[DFT (PBEsol)] Cd2Rh [P4/mmm, No. 123]: calculated E_gap = 0.00 eV
[PET-OMat-S (machine-learned potential)] Ti2HfN3 [C2/m, No. 12], C2/m order: arithmetic mean of the Voigt and Reuss shear moduli = 143.3 GPa, isotropic Young's modulus in the Voigt–Reuss–Hill (VRH) scheme = 361.6 GPa, highest Gamma-point phonon wavenumber of the calculated cell = 591.5 cm-1, energy difference ΔE with respect to the Immm ordered configuration = 2.621 meV atom⁻¹, isotropic Poisson ratio (VRH) = 0.262, polycrystalline P-wave velocity = 7.260 km s⁻¹
[DFT-LDA] Hg2GeSe4 [I-4, No. 82]: calculated density = 7.470 g/cm3, avg. NN distance r_NN = 2.454 Å, a-axis lattice constant = 5.626 Å, c = 11.09 Å, mean Ge-site bond distance (CN = 4) = 2.377 Å [measured: density = 7.223 g/cm³ (low-temperature tetragonal, 298 K, calculated from lattice parameters, X-ray), a = 5.679 Å (tetragonal, low-temperature modification)]
[DFT (r2SCAN)] HfGeTi2O8 [Pmm2, No. 25] (remark: doubtful): calculated E_gap = 3.05 eV
[MACE-MPA-0 (machine-learned potential)] CuAgEu2Sb2 [P-6m2, No. 187]: V/N = 26.0 Å^3/atom
[DFT (PBEsol)] MgO, +1% biaxial strain in the (001) plane (remark: without LO-TO splitting): highest phonon wavenumber at q = 0 (without LO–TO splitting) = 416 cm-1 [measured: unstrained MgO (rocksalt, Fm-3m): highest zone-centre phonon = 396 cm⁻¹ (single crystal, 300 K, infrared spectroscopic ellipsometry)]
[HSE06@PBE] AlYO3 [R32, No. 155], -1% biaxial strain in the (0001) plane: calculated minimum direct energy gap = 6.352 eV
[DFT (PBEsol)] CuAuCl2 [P4/mmm, No. 123] (remark: doubtful: it includes the strain energy of another functional's geometry): formation energy = 0.08 eV atom⁻¹
[PET-OMat-S (machine-learned potential)] MnS [I-4m2, No. 119], -1% biaxial strain in the (001) plane: V/N = 22.5 Å^3/atom [measured: unstrained MnS (F-43m): volume = 21.95 Å³/atom (diffraction)]
[DFT (PBEsol)] B2NP [R3m, No. 160]: lowest zone-center optical phonon frequency (negative if imaginary) = 289.8 cm-1
[DFT-LDA] Nb3WTe8 [Imm2, No. 44] (remark: doubtful): mean density of states in a window of roughly ±0.4 eV centred on E_F = 0.640 states/eV per atom
[SevenNet-0 (machine-learned potential)] W3CrC2N2 [Fmm2, No. 42]: K_0 = 314 GPa
[PET-MAD-S 1.6 (machine-learned potential)] MoW2O9 [Cmmm, No. 65], +2% biaxial strain in the (010) plane: V/N = 15.4 Å^3/atom
[HSE06@PBE] K3Sb [P63/mmc], -1% biaxial strain in the (0001) plane: calculated E_gap = 1.01 eV [measured: unstrained K3Sb (α, P63/mmc): band gap = 1.1 eV]
[DFT-LDA] Sc2InGaO6 [R3], +3% shear strain between [0001] and [11-20]: electron band mass = 0.48 m0
[GFN1-xTB (tight binding)] C [R-3m, No. 166]: V/N = 8.6 Å^3/atom [measured: C (Fd-3m): volume = 5.67 Å³/atom (283 K, diffraction)]